Within HSE06@PBE, rhombohedral gallium sulfide Ga2S3 (space group R-3c, No. 167) is found to have a calculated lowest direct band-gap energy E_dir of 1.710 eV. Measurements on Ga2S3 (monoclinic, Cc) find a band gap of 3.05 eV (single crystal, 300 K, thermoreflectance).
trigonal ordered Ge0.2Si0.8C (space group P3m1, No. 156) was studied in GGA-PBEsol, where its calculated lowest direct band-gap energy E_dir equals 2.647 eV.
tetragonal lutetium tantalum oxide LuTaO4 (space group I-4m2, No. 119) was studied in PBE0, where its calculated lowest direct band-gap energy E_dir equals 5.210 eV.
monoclinic ordered Ga1.5Al0.5O3 (space group Cm, No. 8) was studied in PBE+D3, where its calculated lowest direct band-gap energy E_dir equals 2.700 eV. In experiments on Ga1.5Al0.5O3 (alloy, monoclinic beta, C2/m), the band gap is 5.15 eV (film, XPS energy loss onset).